First-principles data

Crystal  Space group  Case  Functional  Remark  Result  expt.
trigonal hafnium titanium tantalum nitride (HfTiTaN3)  #164  -  DFT-r2SCAN  -  average DOS within approximately ±0.4 eV of the Fermi level 0.364 states/eV per atom  -
cubic lithium thallium indium fluoride (LiTl2InF6)  #225  -  DFT-PBE  -  min. optical phonon freq. at Γ (imag. as negative) 44.75 1/cm; average ε∞ 3.073; directionally averaged long-wavelength refractive index 1.753; Δn (ne − no) 0.000  -
tetragonal lead tin sulfide (Pb4SnS5)  #139  -  DFT-PBE  -  computed Eg 0.17 eV  Pb0.8Sn0.2S (alloy, Pnma): band gap = 1.22 eV (295 K, diffuse reflectance)
orthorhombic AgIn3 intermetallic  #65  -  TPSS  -  average DOS within approximately ±0.2 eV of the Fermi level 0.398 states/eV per atom; average vF 11.35 10⁵ m/s  -
RuCu3  P4/mmm  +1.5% shear strain between [110] and [001]  vdW-DF  -  computed Eg 0.00 eV  -
ZrHf3Si4  Pc  -  DFT (LDA)  doubtful: it includes the strain energy of another functional's geometry  formation energy from the elements -0.93 eV atom⁻¹  -
orthorhombic Ru5Pt intermetallic  #59  under biaxial strain of -0.75% in the (001) plane  DFT-PBEsol  -  average DOS within approximately ±0.4 eV of the Fermi level 0.908 states/eV per atom; energy difference ΔE with respect to the unstrained lattice 3.460 meV per atom; mean in-plane normal stress in the tension-positive convention -5.323 GPa  -
tetragonal neodymium manganese silicide (NdMn2Si2)  #139  +1% uniaxial strain parallel to [001]  DFT-PBEsol  -  average DOS within approximately ±0.2 eV of the Fermi level 1.538 states/eV per atom; spin polarisation in the vicinity of the Fermi level 56.93 %; max. atomic spin moment ms 2.859 Bohr magnetons; energy difference ΔE with respect to the unstrained lattice 0.517 meV per atom; tension-positive uniaxial stress 1.296 GPa  unstrained NdMn2Si2 (I4/mmm): ordered moment = 2.83 μB (for Nd, 1.6 K, neutron diffraction)